Simulation summary

* iridium(IV) oxide (IrO$_{2}$) (P4$_{2}$/mnm, no. 136), rutile-type structure, in tension along [100], other stresses relaxed: r2SCAN (remark: run without spin, though a magnetic state lies lower at the highest stress) length of the most stretched Ir–O bond at 0% tensile strain 1.958 Å, length of the most stretched Ir–O bond at 1% tensile strain 1.960 Å, length of the most stretched Ir–O bond at 2.5% tensile strain 1.962 Å, length of the most stretched Ir–O bond at 5% tensile strain 1.968 Å, length of the most stretched Ir–O bond at 7.5% tensile strain 1.975 Å, length of the most stretched Ir–O bond at 10% tensile strain 1.983 Å
* the gas-phase ion-pair formation e⁻ + Cu(OMe)2 → Cu(OMe)⁻ + OCH3⁺ (rearranged) + e⁻: CCSD(T)//ωB97X-D3(BJ) (remark: not checked against measurements) thermochemical threshold E$_{th}$(0 K) 8.66 eV
* distorted cubic TaN(100) without adsorbates, F atom (bonded to C; one of 6 alike) of intact adsorbed hexafluoroacetylacetone (enol), coverage 0.65 per nm²: PBEsol ΔSCF on r2SCAN+rVV10 geometries (remark: not checked against measurements; the thin slab distorts; the surface is metastable, as it has a lower form; the slab is probably too thin, so it may be 0.4 eV off) core-level F 1s binding-energy shift (relative to F bonded to C in gaseous Hhfac, 1.34 Å from its heavy neighbour, after adding the adsorbate-free surface's work function) -2.78 eV
* reaction Rh(acac)(cod)* → Rh(acac)* + cod* on Rh(111) precovered with 10.2 Si per nm², 1.57 nm² cell, acac: acetylacetonate, cod: 1,5-cyclooctadiene: optB88-vdW//rev-vdW-DF2 (remark: the same calculation in rev-vdW-DF2 missed its lab check on clean surfaces' barriers; a bond is so stretched that an adsorbate may be little more than its pieces; an adsorbed state may be short-lived; the barrier may be far too high, as the path may not begin at the reactant's lowest pose; the surface itself rearranges; only an estimate, as no saddle converged) activation barrier relative to the adsorbed reactant 1.61 eV
* lutetium-doped wurtzite GaN (33.3% of cation sites), (0001) film at -1% biaxial strain, one quasi-random Ga32Lu16N48 cell: LDA (remark: not checked against measurements) √(C$_{33}$^D/ρ) 5.77 km s⁻¹
* fcc iridium: rev-vdW-DF2 V/N 14.4 Å^3/atom [experiment: volume 14.15 Å³/atom (diffraction)]
* gas-phase DEA reaction CF$_{2}$Cl + e⁻ → CF$_{2}$⁻ + Cl: B2GP-PLYP-D3(BJ)//ωB97X-D3(BJ) (remark: not checked against measurements) thermochemical threshold E$_{th}$(0 K) 1.85 eV
* a-Si$_{3}$N$_{4}$ with 4.3 NH$_{2}$/nm² and 4.3 NH/nm², reaction PH2(tBu) → C4H10P* + H* (by P-H scission, with the H going to the surface's N, opening one of the surface's Si-N bonds; PH2(tBu) = (tert-butyl)phosphine), 1.16 nm² cell: optB88-vdW//r2SCAN+rVV10 (remark: not checked against measurements; its edge-sharing tetrahedra may be unusually reactive; one patch of a glass that a learned potential made; the slab has a lower form) ΔE$_{rxn}$ (separated reactants → adsorbed products) 0.16 eV